DFT results

| Compound | Space group | System | Method | Remark | Result | measured |
|---|---|---|---|---|---|---|
| Hf2NiAs | P21/m | - | MACE-MPA-0 (machine-learned potential) | - | volume per atom 17.1 Å^3/atom | - |
| hexagonal TaB2 (10-11) surface | - | 8.3-Å-thick slab | v2-sregTM | - | electronic DOS in a window of about ±0.2 eV centered on the Fermi energy 0.220 states/eV per atom | - |
| Rb2GeCl4Br2 | I4/mmm | S substituting for Cl, 1 in 16 | PET-OMat-S (machine-learned potential) | - | ΔE_sub 2.20 eV | - |
| Ti6O | C2/m | P substituting for O (PO), 1 in every 4 substituted | DFT (PBEsol) | - | electronic DOS in a window of about ±0.4 eV centered on the Fermi energy 0.931 states/eV per atom | - |
| Pd3Ni | I4/mmm | - | HSE06 hybrid DFT | doubtful: the run may have ended in a false, metastable or unconverged electronic or spin state | magnetic moment per atom 0.49 μB per atom | - |
| Ca2AgSbS4 | P2/m | - | HSE06 hybrid DFT | - | lattice parameter a 6.832 Å; b-axis lattice constant 4.000 Å; lattice parameter c 6.939 Å; ρ_calc 4.066 g/cm3; mean nearest-neighbor separation 2.783 Å; Sb–neighbour distance averaged over the 6 closest atoms 2.765 Å | - |
| MgMoN2 | P63/mmc | Na substituting for Mg, 1 in 8 | r2SCAN meta-GGA | - | lattice parameter a 2.918 Å; lattice parameter c 10.58 Å; doped-site bond distance d_avg, averaged over the 6 nearest neighbours 2.242 Å; volume change per atom 1.104 % | - |
| BaSrAu4 | P6/mmm | neutral Sr-on-Ba antisite, 24-atom cell, from the pure elements | r2SCAN meta-GGA | - | defect formation enthalpy ΔHf 0.17 eV | - |
| stannite Cu2ZnGeSe4 | - | In substituting for Cu (InCu), 1 in every 10 substituted | HSE06 hybrid DFT | - | theoretical electronic gap between occupied and empty levels 0.000 eV | - |
| LaYAl2O6 | Imm2 | neutral Y vacancy (VY), calculated in a cell of 40 atoms | r2SCAN meta-GGA | - | total spin magnetic moment of the cell 3 Bohr magnetons; maximum local spin moment 0.411 Bohr magnetons | - |
| RuNi3Al4 | P4/mmm | - | DFT (PBEsol) | - | electronic DOS in a window of about ±0.4 eV centered on the Fermi energy 0.456 states/eV per atom | - |
| Ir2Co | I4/mmm | (001) surface, 10.9 Å film | HSE06 hybrid DFT | - | electronic DOS in a window of about ±0.2 eV centered on the Fermi energy 0.639 states/eV per atom; spin polarization P close to the Fermi level -14.02 %; maximum local spin moment 2.326 Bohr magnetons | - |
| MgIrCuAl | F-43m | Pd substituting for Ir (PdIr), 1 in every 8 substituted | SevenNet-l3i5 (machine-learned potential) | - | ΔE_sub -0.24 eV | - |
| BaAl4SeS6 | Pm | close dopant pair | HSE06 hybrid DFT | - | shortest Se–Se distance 3.536 Å | - |
| Y2FeCo3 (10-10) surface | P63/mmc | 13.2-Å-thick slab | HSE06 hybrid DFT | doubtful: it includes the strain energy of another functional's geometry | γ_surf 0.94 J/m^2 | - |
| beta-MgMoO4 | C2/m | Zn substituting for Mg (ZnMg) (site 2 of 2), 1 in every 4 substituted | r2SCAN meta-GGA | - | ΔE_sub 3.23 eV | - |
| Cu6SnO8 | Fm-3m | neutral Cu self-interstitial (Cu_i), supercell size: 30 atoms, reference: pure elements | PET-OMAD-S (machine-learned potential) | - | defect formation enthalpy ΔHf 2.06 eV | - |
| Mg3Sc4Cu | P4/mmm | - | HSE06 hybrid DFT | doubtful: it includes the strain energy of another functional's geometry | formation energy per atom -0.10 eV/atom | - |
| Bi3CuSiSe7 | P63 | - | DFT (PBEsol) | - | volume per atom 24.5 Å^3/atom | - |
| Au4Ag5In | C2/m | (100) surface, 7.2 Å film | r2SCAN+D3(BJ)-ATM | - | workfunction 4.33 eV | - |
| InGaAl3P5 (100) surface | Imm2 | 5.9-Å-thick slab | DFT (PBEsol) | - | γ_surf 0.96 J/m^2 | - |
| B2PSb | R3m | Si substituting for Sb (SiSb), 1 in every 7 substituted | r2SCAN meta-GGA | - | lattice parameter a 3.424 Å; lattice parameter c 17.01 Å; doped-site bond distance d_avg, averaged over the 4 nearest neighbours 2.030 Å; volume change per atom -2.988 % | - |
| SmTl9Te6 | I4/m | Sb substituting for Te (10-fold site), 16.7% Sb | mBEEF | - | electronic DOS in a window of about ±0.4 eV centered on the Fermi energy 0.574 states/eV per atom; spin polarization P close to the Fermi level 36.48 %; total spin magnetic moment of the cell 5.415 Bohr magnetons; maximum local spin moment 5.487 Bohr magnetons | - |
| ScVO3 (10-11) surface | R-3 | 8.5-Å-thick slab | AM05 | doubtful: it includes the strain energy of another functional's geometry | γ_surf 1.81 J/m^2 | - |
| Mo2VReTe8 | Imm2 | - | r2SCAN+rVV10 | - | volume per atom 25.6 Å^3/atom | - |
| VSe5 | - | 2D sheet | r2SCAN meta-GGA | - | workfunction 4.49 eV | - |
| LiInSe2 | I41/amd | - | MACE-MPA-0 (machine-learned potential) | - | single-crystal elastic constant C44 18.33 GPa; ν (Hill average) 0.250; polycrystalline longitudinal sound velocity 3.474 km s⁻¹; transverse wave speed cT in a polycrystalline solid 2.005 km s⁻¹; elastic-constant Debye temperature TD 234.7 K | LiInSe2 (Pna21): Debye temperature 265 K (calorimetric, adiabatic microcalorimetry from 2 K) |
| As2O3 | P21 | 2D sheet, 2 layers thick | r2SCAN+D3(BJ) | - | energy of cleavage 0.29 J/m^2 | - |
| PdCd | P4/mmm | (110) surface, 8.5 Å film | DFT (PBEsol) | - | workfunction 4.34 eV | - |
| Hf4Sb2AsP (11-20) surface | P-3m1 | 7.6-Å-thick slab | r2SCAN meta-GGA | - | workfunction 4.13 eV | - |
| MgMoPd6 | P4/mmm | Cu substituting for Pd (CuPd) (next to 4 Mo and 8 Pd), 1 in every 24 substituted | DFT (PBEsol) | - | electronic DOS in a window of about ±0.4 eV centered on the Fermi energy 0.580 states/eV per atom; spin polarization P close to the Fermi level 3.62 %; total spin magnetic moment of the cell 0.548 Bohr magnetons; maximum local spin moment 0.109 Bohr magnetons | - |
| Hf2ZrS3Se3 | P31m | sheet, 3 layers | rev-vdW-DF2 | doubtful | IP 5.92 eV | - |